Simulation summary

Task: estimate the hybrid DFT (HSE06) result for BaFe4Ti2O11 (space group C2/c, #15).
Answer: calculated energy band gap 2.96 eV

Task: estimate the r2SCAN+rVV10 result for ZrI5 (space group P-1, #2).
Answer: calculated energy band gap 1.02 eV

Experiment gives PbSeO4 (P21/c) a band gap of 4.3 eV (powder, diffuse reflectance).
Q: What does hybrid DFT (HSE06) give for PbSeO4 (space group I4_1/a, #88)?
A: The calculated energy band gap is 4.46 eV.

Q: What does DFT (r2SCAN) give for Zr3Mn (space group Cmcm, #63)?
A: The calculated energy band gap is 0.00 eV.